First-principles data

Calculations on Sc3InGa2N6 (scandium indium gallium nitride) (space group R3) with r²SCAN+D3(BJ) yield a volume of 13.3 Å³ per atom.
Calculations on InGaAs2 (indium gallium arsenide) (space group P3m1) with DFT-r2SCAN yield a volume of 25.6 Å³ per atom.
With MACE-MPA-0 (machine-learned potential), we obtain for YSc4N5 (yttrium scandium nitride) (space group C2/m) a volume of 12.2 Å³ per atom.
As measured, Ge (Fd-3m) has a volume of 22.64 Å³/atom (298 K, diffraction). Calculations on hexagonal-diamond Ge (space group P6_3/mmc) with PW91 yield a volume of 24.5 Å³ per atom.
As measured, ZrNCl (R-3m) has a volume of 17.29 Å³/atom (diffraction). Calculations on beta-ZrNCl with DFT (LDA) yield a volume of 16.4 Å³ per atom.
With DFT-PBEsol, we obtain for Ge2 N6 Si1 Zn3 (space group C2/m) a volume of 9.2 Å³ per atom.
Calculations on GeBiSbSe4 (space group R3m) with rev-vdW-DF2 yield a volume of 26.6 Å³ per atom.
Calculations on BeCdSn2P4 (space group I-4) with PET-OMAD-S (machine-learned potential) yield a volume of 22.1 Å³ per atom.